First-principles data

r2SCAN+rVV10 gives the silver niobium bromide AgNbBr6 (R-3) a field gradient Vzz at Br of 19.98 10²¹ V/m², an asymmetry η of the gradient at Br of 0.33, a quadrupole resonance frequency of ⁷⁹Br of 75.9 MHz and a quadrupole coupling of ⁷⁹Br of 149.2 MHz.
HSE06 hybrid DFT predicts that CsBeI3 (Immm) has a theoretical least direct gap of 4.96 eV.
r2SCAN meta-GGA gives the Sr-Mg-Cd compound SrMgCd3 (I-4m2) a width of the hyperbolic range of photon energy of 0.00 eV, a chroma C* of 8, a lightness L* of 82, a redness a* of 6, a yellowness b* of 6 and a least plasma energy over polarisations of 5.94 eV.
DFT (PBEsol) gives CuS (Amm2) a resistivity at 300 K of a square wire 8 nm wide of 35.3 μΩ cm.
DFT (PBEsol) gives the beryllium sulfide BeS (Pm-3n) a mean linear thermal expansion at 300 K in the full quasi-harmonic approximation by PBEsol of 4.7 10⁻⁶/K and a share of the other modes' expansion at 300 K that stiffening modes cancel, by PBEsol of 27 %.
HSE06 hybrid DFT predicts that PO2 (Cc) has a theoretical band gap of 6.62 eV.
Experimentally, Bi2O3 (P21/c) has a volume of 16.51 Å³/atom (diffraction). r2SCAN+rVV10 gives bismite (Bi2O3) a volume of 16.3 Å³/atom.
r2SCAN meta-GGA gives Li4Hf16Pd17Sn17 (I-4) a density of 10.24 g/cm³, an energy above competing phases of -4 meV/atom and a cohesive energy of 5.07 eV/atom.
In experiments on Bi2Ti4O11 (C2/c), the static permittivity is 51 (ceramic, microwave). HSE06 hybrid DFT gives alpha-Bi2Ti4O11 a static dielectric constant of 49.2.
GW (G0W0 from r2SCAN) gives Sr4SiAs4 (I-42m) (start: r²SCAN) a theoretical band gap of 1.68 eV.
HSE06 hybrid DFT gives the yttrium niobium oxide YNbO4 (P2/c) a net magnetic moment of 0.00 μB/atom.
r2SCAN meta-GGA gives Cs4Cu2PdS6 (C2/m) a formation energy of -0.85 eV/atom.